Crystal, Symmetry, expt., Theory, Volume per atom [Å³ per atom]
inverse perovskite Ba₃PbO, "Pm-3m, No. 221", volume = 32.54 Å³/atom (diffraction), GGA-PBE, 33.6